Calculations on a neutral lithium-on-copper antisite in tetragonal In$_2$CuLiTe$_4$ in I$\bar{4}$, No. 82 (under +2% of biaxial strain in the (001) plane, 32-atom cell) with r2SCAN yield a calculated largest eigenvalue gap in the neighborhood of the Fermi level of 1.148 eV and a calculated ε(lowest unoccupied) − ε(highest occupied) of 1.148 eV. In the lab, undoped Cd5SeTe4 (alloy, F-43m) shows a band gap of 1.43 eV (photoluminescence). Calculations on neutral interstitial tellurium in monoclinic Cd$_5$SeTe$_4$ in Cm, No. 8 (30-atom cell) with PBE0@PBE yield a calculated largest eigenvalue gap in the neighborhood of the Fermi level of 2.065 eV and a calculated ε(lowest unoccupied) − ε(highest occupied) of 2.065 eV. Measurements on TiO2 (phase not stated) find a band gap of 3.0 eV (298 K). Calculations on TiO2 in Pnma with WC yield a calculated largest eigenvalue gap in the neighborhood of the Fermi level of 3.072 eV and a calculated ε(lowest unoccupied) − ε(highest occupied) of 3.072 eV. Experiment gives HfNCl (R-3m) a band gap of 3.5 eV (β, indirect, approximate). Calculations on rhombohedral HfNCl in R$\bar{3}$m, No. 166 with PBE+D3(BJ) yield a calculated largest eigenvalue gap in the neighborhood of the Fermi level of 2.185 eV and a calculated ε(lowest unoccupied) − ε(highest occupied) of 2.185 eV. In experiments on undoped SiC (3C, F-43m), the band gap is 2.2 eV (bulk). With LDA, we obtain for silicon-site tin in 3C-SiC (1 in 27) a calculated largest eigenvalue gap in the neighborhood of the Fermi level of 1.279 eV and a calculated ε(lowest unoccupied) − ε(highest occupied) of 1.279 eV. When Al0.5In0.5N (alloy, wurtzite, P63mc) is measured, the optical gap is 2.56 eV (film, sputtered on sapphire, degenerate n-type 10^20-10^21 cm-3, Burstein-Moss shifted). Calculations on a neutral In vacancy in InAlN2 in Pmn21 (32-atom cell) with RPBE yield a calculated largest eigenvalue gap in the neighborhood of the Fermi level of 0.706 eV and a calculated ε(lowest unoccupied) − ε(highest occupied) of 0.160 eV. Calculations on neutral interstitial oxygen in monoclinic Al$_2$Ga$_2$GeO$_8$ in C2/m, No. 12 (39-atom cell) with LDA yield a calculated largest eigenvalue gap in the neighborhood of the Fermi level of 2.808 eV and a calculated ε(lowest unoccupied) − ε(highest occupied) of 2.808 eV. Measurements on AgGaO2 (R-3m) find a band gap of 2.38 eV (α, delafossite). With r2SCAN, we obtain for alpha-AgGaO2 in R-3m a calculated largest eigenvalue gap in the neighborhood of the Fermi level of 1.069 eV and a calculated ε(lowest unoccupied) − ε(highest occupied) of 1.069 eV. Calculations on carbon-site nitrogen (next to 1 Si and 3 Sn) in trigonal SnSi$_2$C$_3$ in P3m1, No. 156 (1 in 12) with TPSS yield a calculated largest eigenvalue gap in the neighborhood of the Fermi level of 0.586 eV and a calculated ε(lowest unoccupied) − ε(highest occupied) of 0.000 eV. With PBEsol, we obtain for aluminum-site gallium (site 1 of 3) in orthorhombic AlInPAs in Pmm2, No. 25 (1 in 6) a calculated largest eigenvalue gap in the neighborhood of the Fermi level of 0.626 eV and a calculated ε(lowest unoccupied) − ε(highest occupied) of 0.626 eV. As measured, undoped Cu2O (cuprite, Pn-3m) has a band gap of 2.0 eV. With PBE+D3(BJ), we obtain for Mg substituting for Cu in Cu2O in Pn-3m (12.5% Mg) a calculated largest eigenvalue gap in the neighborhood of the Fermi level of 0.403 eV and a calculated ε(lowest unoccupied) − ε(highest occupied) of 0.000 eV. With PBE0, we obtain for tantalum-site niobium (site 1 of 2) in monoclinic Ta$_2$LuYO$_8$ in C2, No. 5 (1 in 4) a calculated largest eigenvalue gap in the neighborhood of the Fermi level of 6.091 eV and a calculated ε(lowest unoccupied) − ε(highest occupied) of 6.091 eV. Calculations on the neutral copper interstitial in rhombohedral CaCN$_2$ in R$\bar{3}$m, No. 166 (52-atom cell) with PBE0 yield a calculated largest eigenvalue gap in the neighborhood of the Fermi level of 2.585 eV, a calculated ε(lowest unoccupied) − ε(highest occupied) of 1.685 eV, a M$_{tot}$ per cell of 1 μ_B and a maximum atom-resolved spin moment of 0.038 μ_B. As measured, undoped In2O3 (corundum (α), R-3c) has an optical gap of 3.7 eV. With r2SCAN, we obtain for indium-site tin in corundum-type In$_2$O$_3$ in R$\bar{3}$c, No. 167 (1 in 16) a calculated largest eigenvalue gap in the neighborhood of the Fermi level of 1.604 eV and a calculated ε(lowest unoccupied) − ε(highest occupied) of 0.000 eV. When ZnMgO2 (alloy, P63mc) is measured, the band gap is 4.5 eV (film). With r2SCAN, we obtain for the neutral magnesium vacancy in rhombohedral ZnMgO$_2$ in R3m, No. 160 (28-atom cell) a calculated largest eigenvalue gap in the neighborhood of the Fermi level of 2.194 eV and a calculated ε(lowest unoccupied) − ε(highest occupied) of 0.000 eV. Calculations on the neutral phosphorus vacancy in pyrite PtP$_2$ (24-atom cell) with HSE06 (remark: doubtful: the moment doesn't fit the electron count, so bands are partly filled on this k-mesh) yield a calculated largest eigenvalue gap in the neighborhood of the Fermi level of 0.433 eV, a calculated ε(lowest unoccupied) − ε(highest occupied) of 0.000 eV, a M$_{tot}$ per cell of 0.750 μ_B and a maximum atom-resolved spin moment of 0.138 μ_B.